DFT-r2SCAN run on FePd6Cu5 in Cmmm finished: volume = 13.3 Å³/atom
r2SCAN+rVV10 run on BaAu2BiSb in P21/m finished: volume = 27.4 Å³/atom
r2SCAN+rVV10 run on C8H20Br2CoN4O4 in P21/c finished: volume = 10.1 Å³/atom
DFT-r2SCAN run on KTaTeO6 in P-31c finished: volume = 15.9 Å³/atom
DFT-r2SCAN run on YPdGa3 in I-4m2 finished: volume = 18.2 Å³/atom
DFT-r2SCAN run on La2Ag4Al5 in Immm finished: volume = 21.2 Å³/atom
r2SCAN+rVV10 run on CoPdSe4 in P2/m finished: volume = 18.8 Å³/atom
DFT-r2SCAN run on La3Pt in Cmcm finished: volume = 32.4 Å³/atom
DFT-r2SCAN run on RbAuC2 in P4/mmm finished: volume = 26.2 Å³/atom
DFT-r2SCAN run on Ti5TaCo6 in Cmmm finished: volume = 13.5 Å³/atom
DFT-r2SCAN run on CsCu3Zn2Ti2O10Cl in P-3m1 finished: volume = 15.6 Å³/atom
DFT-r2SCAN run on La2Pd3Ag6 in P-62m finished: volume = 21.0 Å³/atom
DFT-r2SCAN run on Sr2Pd3Zn2 in C2/m finished: volume = 21.4 Å³/atom
DFT-r2SCAN run on SrAg2InGa in Imm2 finished: volume = 23.6 Å³/atom
DFT-r2SCAN run on Sr3Rh7Ga2 in R-3m finished: volume = 18.2 Å³/atom
DFT-r2SCAN run on CdP2O6 in C2/c finished: volume = 13.6 Å³/atom [experiment: volume = 13.41 Å³/atom (296 K, diffraction)]
r2SCAN+U run on Sr2CrVO6 in Fm-3m finished: volume = 11.3 Å³/atom
r2SCAN+rVV10 run on PtTe5 in Cmmm finished: volume = 30.0 Å³/atom
DFT-r2SCAN run on FeCo6Ge in P-6m2 finished: volume = 11.2 Å³/atom
r2SCAN+U run on BaBe2MnCl8 in R-3 finished: volume = 22.3 Å³/atom
DFT-r2SCAN run on MnFeB2 in Pmn21 finished: volume = 8.2 Å³/atom
DFT-r2SCAN run on Mg2Au4Zn3 in C2/m finished: volume = 16.3 Å³/atom
DFT-r2SCAN run on Y6In2Al in P-62m finished: volume = 29.0 Å³/atom
r2SCAN+U run on Ba2HoCu3O6 in P4/mmm finished: volume = 14.6 Å³/atom
r2SCAN+rVV10 run on C6H8N6 in C2/c finished: volume = 8.6 Å³/atom [experiment: volume = 9.93 Å³/atom (223 K, diffraction)]
DFT-r2SCAN run on PaSiO4 in I41/amd finished: volume = 13.1 Å³/atom
DFT-r2SCAN run on Ca2CuAu4Si3 in P-4m2 finished: volume = 18.9 Å³/atom
DFT-r2SCAN run on La4CoAu in C2/c finished: volume = 31.1 Å³/atom
r2SCAN+rVV10 run on Eu2TeI2 in P-3m1 finished: volume = 39.9 Å³/atom
r2SCAN+rVV10 run on KCuScSe3 in P21/m finished: volume = 24.7 Å³/atom
DFT-r2SCAN run on VPd3Pt3 in P63/m finished: volume = 14.7 Å³/atom
r2SCAN+U+rVV10 run on Ag6CuCl8 in P-1 finished: volume = 23.0 Å³/atom